Computed values

Within SevenNet-l3i5 (machine-learned potential), the V-Mn-Fe compound V2MnFe [P4/mmm] is found to have a G_H of 41.20 GPa, an E_Hill of 117.1 GPa, an elastic stiffness coefficient c11 of 333.0 GPa, an elastic stiffness coefficient c12 of 228.3 GPa, an elastic stiffness coefficient c13 of 201.0 GPa and an elastic stiffness coefficient c33 of 300.7 GPa.
hafnium tantalum silicide (HfTa3Si4) [Pmma] was studied in PBEsol, where its calculated band gap E_g equals 0.00 eV.
Within PBEsol, potassium cobalt fluoride (K3CoF6) [Fm-3m] (+1.5% biaxial strain in the (001) plane) is found to have a ρ_calc of 2.837 g/cm^3, a mean nearest-neighbour distance of 2.206 Å, a shortest bond length from Co to its first coordination sphere of 1.889 Å, a largest Co–ligand distance in the first coordination shell of 1.933 Å and an ε_⊥ (normal to the (001) plane) of -0.756 %. When unstrained K3CoF6 (cubic, Fm-3m) is measured, the density is 3.11 g/cm³.
HfSnS4 [Cmmm] was studied in rev-vdW-DF2, where its near-Fermi-level density of states (DOS, window half-width ≈ 0.2 eV) equals 0.073 states/eV per atom.
Sn5Si3 [P-43m] was studied in optB88-vdW, where its calculated band gap E_g equals 0.00 eV.
barium chloride (BaCl2) [Pnma] (-2.25% biaxial strain in the (100) plane) was studied in PBEsol, where its unit-cell edge length a equals 7.940 Å, its unit-cell parameter b equals 4.570 Å, its cell length c equals 9.121 Å, its ρ_calc equals 4.179 g/cm^3, its mean nearest-neighbour distance equals 3.037 Å and its shortest bond length from Cl to its first coordination sphere equals 2.975 Å. Measurements on BaCl2 (Pnma) find a = 7.878, b = 4.731, c = 9.415 Å (diffraction, on the paper's own axes). Measurements on unstrained BaCl2 (Pnma) find a density of 3.856 g/cm³ (listed as specific gravity).
Within PET-OMat-S (machine-learned potential), the Cu-Al compound CuAl3 [R-3m] (+0.5% biaxial strain in the (11-20) plane) is found to have a strain energy E_s of 0.244 meV/atom and an average in-plane stress (σ_xx + σ_yy)/2 (tensile > 0) of 0.556 GPa.
Within PBEsol+D3, ordered Sn0.2Si0.8C [I-4m2] is found to have an electron effective mass m* of 0.29 m_0.